Within PBE+D2, 1T-TiSe2 (P-3m1) (-0.75% biaxial strain in the (0001) plane) is found to have a calculated band gap Eg of 0.0 eV. Measurements on unstrained TiSe2 (1T, normal state (1x1x1), P-3m1) find a band gap of 0.08 eV (300 K, ARPES).

MnFeCo3Pd3 (Pmmm) (+4.5% shear strain between [100] and [001]) was studied in r2SCAN+rVV10, where its total magnetic moment per atom equals 1.6 μB per atom.

TiGeSi (Pmc21) was studied in PET-OMAD-S (machine-learned potential), where its E_form equals -0.5 eV per atom.

Ca₂RuSnO₆ (P4/mmm) (on the lattice of Pb2RuSnO6) was studied in PBE, where its nearest-neighbor distance averaged over all atoms equals 2.172 angstrom and its Ca-site bond length averaged over the 12 nearest neighbours equals 2.871 angstrom.

Hf₂ZrO₆ (Immm) was studied in HSE06, where its calculated band gap Eg equals 5.2 eV.

HfPtSe4 (C2/m) (+2.4% biaxial strain in the (100) plane) was studied in PBE+D3(BJ), where its E_strain equals 8.124 meV per atom and its direction-averaged in-plane stress σip (positive for tension) equals 2.428 GPa.

Within PBE+D3(BJ), AuBr (P4₂/ncm) (-2.4% biaxial strain in the (001) plane) is found to have an atomic volume of 27 Å^3/atom. Experiment gives unstrained AuBr (P42/ncm) a volume of 28.02 Å³/atom (diffraction).

ordered TaAs₀.₅P₀.₅ (P-6m2) (P-6m2 order with 62% unlike pairs) was studied in PBEsol, where its density of electronic states g(E) within roughly 0.4 eV on either side of the Fermi level equals 0.186 states/eV per atom.

D019 Ti3Ga (P63/mmc) (-0.75% uniaxial strain along [11-20]) was studied in AM05, where its atomic volume equals 16 Å^3/atom. In experiments on unstrained Ti3Ga (P63/mmc), the volume is 16.54 Å³/atom (diffraction).

Within PBEsol, Pb₅Ge₁₁ (P3m1) (+1% biaxial strain in the (0001) plane) is found to have an atomic volume of 28 Å^3/atom.

Na₄PNI₂ (P3m1) was studied in PET-MAD-S 1.6 (machine-learned potential) (remark: without LO-TO splitting), where its highest phonon wavenumber at q = 0 (without LO–TO splitting) equals 1015 1/cm.

ordered PtGe₀.₂₅Si₀.₇₅ (Pm) (-1.6% uniaxial strain along [010]) was studied in PBE, where its density of electronic states g(E) within roughly 0.2 eV on either side of the Fermi level equals 0.249 states/eV per atom, its E_strain equals 1.509 meV per atom and its longitudinal stress in uniaxial tension (+) or compression (−) equals -1.908 GPa.